Computed values

| Crystal | Space group | Case | measured | Theory | Theoretical band gap [eV] |
|---|---|---|---|---|---|
| MgZnTe₂ | Cm | - | - | HSE06@PBE | 2.17 |
| Cd₃SSe₂ (010) surface | Imm2 | film 19.1 angstroms in thickness | - | r2SCAN | 1.53 |
| CaAg₄Bi₂ | R3̄m | - | - | PBE | 0.00 |
| rocksalt potassium chloride (110) surface | Fm3̄m | film 8.8 angstroms in thickness | bulk KCl (Fm-3m): band gap = 8.7 eV | r2SCAN | 5.14 |